DFT results

Q: What does DFT-r2SCAN give for alpha-calcium (-4.5% (001) biaxial strain, out-of-plane dimension fixed) (remark: doubtful)?
A: The electron-phonon coupling constant λ is 0.144.

As measured, LiH (Fm-3m) at ambient pressure has a Poisson's ratio of 0.086 (polycrystal, 298 K, 7Li isotope, ultrasound), a longitudinal speed of sound of 10.67 km/s (polycrystal, 298 K, 6Li isotope, ultrasound), a transverse speed of sound of 7.18 km/s (polycrystal, 298 K, 6Li isotope, ultrasound) and a Debye temperature of 953 K (0 to 300 K, calorimetric, 7Li isotope, average over 0-300 K).
Q: What does DFT (LDA) give for lithium hydride (Fm-3m) (pressure: 10 GPa)?
A: The Poisson's ratio (Hill) is 0.139, the polycrystalline longitudinal elastic wave velocity vl is 12.42 km s⁻¹, the vt (polycrystal) is 8.048 km s⁻¹ and the Debye temperature from elastic wave velocities is 1428 K.

Q: What does DFT-PBEsol give for CsCl-type IrGa (remark: without LO-TO splitting)?
A: The top zone-centre optical mode is 179 cm^-1.

In the lab, Y2O3 (Ia-3) shows a band gap of 5.5 eV.
Task: estimate the DFT-PBE result for A-type yttrium oxide (P-3m1).
Answer: calculated minimum direct energy gap 4.488 eV

Q: What does PET-MAD-S 1.6+D3(BJ) (machine-learned potential) give for Al2NP (R3m)?
A: The E_f is -0.83 eV/atom.

Task: estimate the DFT-PBE result for Hg1 S1 Se1 Zn1 (R3m) (remark: without LO-TO splitting).
Answer: top zone-centre optical mode 254 cm^-1

Q: What does DFT-PBEsol give for TaWSi (P3m1) (on the lattice of TaNbSi)?
A: The average nearest-neighbor distance ⟨dNN⟩ is 2.561 Å and the mean distance between the tungsten site and the 6 closest atoms is 2.636 Å.

Q: What does DFT-r2SCAN give for MoGeSi (P4/nmm)?
A: The atomic volume is 14.2 Å³ per atom.

When InN (P63mc) is measured, the Vickers hardness is 11.2 GPa and the Debye temperature is 660 K (298 K).
Task: estimate the DFT-PBEsol result for zinc-blende indium nitride.
Answer: theoretical Vickers hardness (Hv, empirical model) 7.958 GPa, polycrystalline longitudinal elastic wave velocity vl 5.458 km s⁻¹, vt (polycrystal) 2.768 km s⁻¹ and Debye temperature from elastic wave velocities 370.1 K

Task: estimate the DFT-r2SCAN result for rock-salt magnesium selenide (Fm-3m).
Answer: shear modulus (VRH average) 46.96 GPa, Young's modulus (Voigt–Reuss–Hill average) 114.2 GPa, elastic constant C11 126.0 GPa, elastic constant C12 37.66 GPa and elastic constant C44 48.90 GPa

Q: What does DFT-r2SCAN give for gamma′-TaCo3 (remark: without LO-TO splitting)?
A: The top zone-centre optical mode is 276 cm^-1.

Measurements on SnO2 (P42/mnm) find a band gap of 3.62 eV (300 K).
Q: What does WC give for rutile SnO2 (P42/mnm)?
A: The calculated minimum direct energy gap is 0.844 eV.

In experiments on unstrained Ta2C (P-3m1), the volume is 13.77 Å³/atom (293 K, diffraction).
Q: What does DFT-PBE give for anti-CdI2-type tantalum hemicarbide (uniaxial strain ε = +2% along [0001])?
A: The atomic volume is 14.1 Å³ per atom.

Experimentally, TaC (Fm-3m) has a C44 of 153 GPa (B1, single crystal, ultrasonics), a Poisson's ratio of 0.24 (experiment of Brown et al. 1966) and a Debye temperature of 590 K (rock salt, powder, calorimetric, specific heat).
Task: estimate the DFT-PBEsol result for rock-salt tantalum carbide (Fm-3m).
Answer: elastic constant C44 182.1 GPa, Poisson's ratio (Hill) 0.230, polycrystalline longitudinal elastic wave velocity vl 6.671 km s⁻¹, vt (polycrystal) 3.950 km s⁻¹ and Debye temperature from elastic wave velocities 586.9 K

Q: What does DFT-PBE give for NbTaW2 (P4/mmm)?
A: The density of states N(E) averaged over approximately EF ± 0.2 eV is 0.646 states/eV per atom and the mean carrier speed at the Fermi energy is 7.052 10⁵ m/s.

Q: What does DFT-PBEsol give for Al2 Ga1 N2 P1 (P3m1) (remark: without LO-TO splitting)?
A: The top zone-centre optical mode is 701 cm^-1.

Measurements on ZnTiO3 (R-3) find a band gap of 3.1 eV.
Task: estimate the PBE0 result for ilmenite-type zinc metatitanate.
Answer: calculated VBM–CBM gap 5.47 eV

Task: estimate the DFT-PBE result for tetragonal magnesium fluoride (+2% [001] uniaxial strain, lateral dimensions fixed).
Answer: me* 0.53 m0

Task: estimate the DFT (LDA) result for Al1 B1 N2 (Cm) ((001)-plane biaxial strain: +1%).
Answer: ΔE vs. the undeformed cell 2.883 meV/atom and mean in-plane stress (negative in compression) 5.188 GPa

Measurements on ScZn (Pm-3m) find a volume of 18.80 Å³/atom (diffraction).
Task: estimate the DFT (LDA) result for B2 ScZn (Pm-3m).
Answer: atomic volume 17.2 Å³ per atom

Task: estimate the DFT (LDA) result for Al1 Nb3 Ru2 (P4/mmm).
Answer: density of states N(E) averaged over approximately EF ± 0.2 eV 0.779 states/eV per atom

Experiment gives Si0.5Ge0.5 (alloy, amorphous) an optical gap of 1.43 eV (film, hydrogenated a-Si,Ge:H, about 50 at.% Ge, magnetron sputtered, Tauc plot).
Task: estimate the GW (G0W0 from PBE) result for Ge1 Si1 (P-3m1) (uniaxial strain ε = +1.2% along [0001]).
Answer: calculated VBM–CBM gap 0.55 eV

Q: What does DFT-PBEsol give for cobalt(II) telluride (P6_3/mmc)?
A: The frequency of the lowest Γ-point optical mode (negative values denote imaginary frequencies) is 104.4 cm^-1, the 300 K lattice-scattering resistivity in the basal plane is 17.34 μΩ cm, the ρc (phonon-limited, 300 K) is 20.45 μΩ cm, the electron-phonon coupling constant λ is 0.369 and the average distance an electron travels between collisions at room temperature is 5.971 nm.

Q: What does PBE+D3(BJ) give for Al1 Ga1 O3 (R3m) ((0001)-plane biaxial strain: -0.5%)?
A: The elastic constant C33 is 73.77 GPa, the elastic constant C44 is 42.67 GPa, the ΔE vs. the undeformed cell is 0.408 meV/atom, the mean in-plane stress (negative in compression) is -1.450 GPa, the Poisson's ratio (Hill) is 0.305 and the polycrystalline longitudinal elastic wave velocity vl is 6.073 km s⁻¹.

When unstrained YNi2B2C (I4/mmm) is measured, the plasma energy is 4.25 eV (reflectance and EELS) and the plasma energy is 4.25 eV (by reflectance and electron energy loss).
Task: estimate the DFT-r2SCAN result for YNi2B2C (I4/mmm) (-2% biaxial strain in the (001) plane).
Answer: density of states N(E) averaged over approximately EF ± 0.2 eV 0.473 states/eV per atom, direction-averaged Drude plasma frequency 4.852 eV, basal-plane Drude plasma energy ħω_p 4.870 eV, bare c-axis plasma frequency ωp,c 4.818 eV, (ρλ)_avg over directions 9.455 10⁻¹⁶ Ω m² and bulk resistivity × MFP, basal plane 9.646 10⁻¹⁶ Ω m²

When NaF (Fm-3m) at ambient pressure is measured, the band gap is 11.5 eV (approximate value).
Q: What does HSE06@PBE give for B1 sodium fluoride (pressure: 1.5 GPa)?
A: The calculated minimum direct energy gap is 8.682 eV.

Task: estimate the DFT (LDA) result for A7 antimony (pressure: 0.5 GPa) (remark: doubtful).
Answer: density of states N(E) averaged over approximately EF ± 0.2 eV 0.096 states/eV per atom

Q: What does DFT-PBEsol give for Mo2SbP (P-6m2) (on the lattice of Mo2AsP)?
A: The average nearest-neighbor distance ⟨dNN⟩ is 2.431 Å and the mean distance between the antimony site and the 6 closest atoms is 2.609 Å.

Task: estimate the MACE-MPA-0 (machine-learned potential) result for Be1 Se1 Te1 Zn1 (R3m) (uniaxial strain ε = +3% along [0001]).
Answer: ΔE vs. the undeformed cell 7.110 meV/atom and uniaxial stress σ (positive in tension) 3.229 GPa

Task: estimate the DFT-r2SCAN result for B1 In1 N2 (I-42d) (remark: doubtful).
Answer: hole effective mass mh* harmonically averaged over directions 0.485 m0

Q: What does PET-OMat-S (machine-learned potential) give for Lu1 Pd1 Sb1 (F-43m) (at the lattice parameters of LuNiSb)?
A: The frequency of the lowest Γ-point optical mode (negative values denote imaginary frequencies) is 168.1 cm^-1.

Q: What does DFT-r2SCAN give for Ti2InC (P63/mmc) (at 10 GPa)?
A: The atomic volume is 14.1 Å³ per atom.